Simulation summary

formula  symmetry  system  method  remark  result  expt.
matlockite-type SrFBr  P4/nmm  -3% uniaxial strain along [110]  DFT (r2SCAN)  -  E(ε) − E(0) 3.519 meV atom⁻¹; uniaxial stress (tension positive) -1.610 GPa  -
FeCo2Pd4  R-3m  -  PET-OMat-S (machine-learned potential)  -  elastic stiffness coefficient c44 60.98 GPa  -
BiSb3Te6  Cm  -2% biaxial strain in the (001) plane  PBE+D3(BJ)  -  calculated band gap 0.0 eV  unstrained BiSb3Te6 (alloy, R-3m): band gap = 0.17 eV (FTIR absorption edge)
AlBSb2  C2/m  -  rVV10  -  atomic volume 24 Å^3/atom  -
AuO2  Fm-3m  -  DFT (PBEsol)  -  DOS within ~0.2 eV of EF 0.822 states/eV per atom; Fermi-surface average of vF 3.280 10⁵ m/s  -
RhCo3  P-6m2  -  r2SCAN+rVV10  -  DOS within ~0.4 eV of EF 0.911 states/eV per atom; largest local magnetic moment (spin contribution) 1.892 μB  -
AlIn3O6  Pm  -  DFT (PBEsol)  -  theoretical density 6.389 g cm⁻³; average nearest-neighbor distance ⟨dNN⟩ 2.022 Å; length of lattice vector a 6.364 Å; cell parameter along the b axis 3.159 Å; cell parameter along the c axis 6.400 Å; conventional unit cell angle β 109.2 °  -
H4PF  P6_3mc  -  DFT (r2SCAN)  doubtful  harmonic average of the effective mass of holes over crystal directions 5.421 m_0  -